According to PBEsol, monoclinic LuPt$_2$Si$_2$ (#12) has a formation energy of -1.0 eV per atom.
At the r2SCAN level, Zr3N4 (C2/m) shows a formation energy of -1.8 eV per atom.
At the r2SCAN+rVV10 level, tetragonal Be$_3$Te$_2$I$_2$ (#115) shows a formation energy of -0.5 eV per atom.
At the PBE level, BaCu2Ga (R-3m) shows a formation energy of -0.2 eV per atom.
At the r2SCAN level, monoclinic CaP$_2$SO$_9$ (#4) shows a formation energy of -2.2 eV per atom.
At the r2SCAN+rVV10 level, hexagonal Th$_7$Co$_3$ (#186) shows a formation energy of -0.1 eV per atom.
At the r2SCAN level, tetragonal Ca$_2$MnIrSi$_2$ (#129) shows a formation energy of -0.7 eV per atom.
At the PBE level, AcRu2B2 (Fddd) shows a formation energy of -0.4 eV per atom.
According to r2SCAN+rVV10, CuTcO4 (P-43m) has a formation energy of -1.3 eV per atom.
According to r2SCAN+rVV10, TlCuO (I-4m2) has a formation energy of -0.6 eV per atom.
At the r2SCAN+rVV10 level, trigonal CsPd$_3$Pb$_2$ (#164) shows a formation energy of -0.3 eV per atom.
According to r2SCAN, trigonal MgRh$_3$Te$_6$ (#162) has a formation energy of -0.5 eV per atom.
At the PBE level, hexagonal BaCu (#194) shows a formation energy of -0.1 eV per atom.
At the r2SCAN level, rhombohedral Cu$_3$GeS$_3$Cl (#160) shows a formation energy of -0.4 eV per atom.
At the PBE level, tetragonal KCu$_2$S$_2$ (#139) shows a formation energy of -0.6 eV per atom.
According to BEEF-vdW, monoclinic Ba$_2$(PO$_4$)I (#14) has a formation energy of -2.8 eV per atom.
At the r2SCAN level, UCoBi2 (P4/nmm) shows a formation energy of -0.2 eV per atom.
According to r2SCAN, orthorhombic ThIrZn (#62) has a formation energy of -0.8 eV per atom.
At the HSE06+D3 level, Pb2Cu2Ge3O9 (P3) shows a formation energy of -1.3 eV per atom.
At the r2SCAN+rVV10 level, tetragonal CsRu$_2$P$_2$ (#123) shows a formation energy of -0.2 eV per atom.
At the HSE06+D3 level, rhombohedral cadmium(II) chloride (#166) shows a formation energy of -1.3 eV per atom. Measurements on CdCl2 (R-3m) find a formation enthalpy of -391.5 kJ/mol (298 K).
According to r2SCAN, CuGeS2 (C2/m) has a formation energy of -0.3 eV per atom.
At the r2SCAN+rVV10 level, RbH (Pm-3m) shows a formation energy of -0.3 eV per atom. Experimentally, RbH (Fm-3m) has a formation enthalpy of -52.3 kJ/mol, or -0.271 eV/atom (powder, tabulated standard enthalpy of formation).
At the PBE level, trigonal platinum monoboride (#164) shows a formation energy of 0.0 eV per atom.